Simulation summary

C [R-3, #148] / PBEsol / average volume per atom 5.5 Å3/atom; vs observed: C (Fd-3m): volume = 5.67 Å³/atom (diffraction)
molybdenum tin sulfide MoSn3S8 [R-3m, #166] / PET-OMat-S (machine-learned potential) (remark: not the ground state; without LO-TO splitting) / maximum zone-center phonon frequency (no LO-TO splitting) 300 cm-1